Calculated properties

Q: What does PET-OMat-S (machine-learned potential) give for orthorhombic PtNiSc2Se7 [Imma, orthorhombic]?
A: The cell volume per atom is 21.7 Å³ per atom.

In the lab, LiCl (Fm-3m) shows a volume of 17.00 Å³/atom (diffraction).
Task: estimate the SCAN+rVV10 result for B3 LiCl.
Answer: cell volume per atom 19.9 Å³ per atom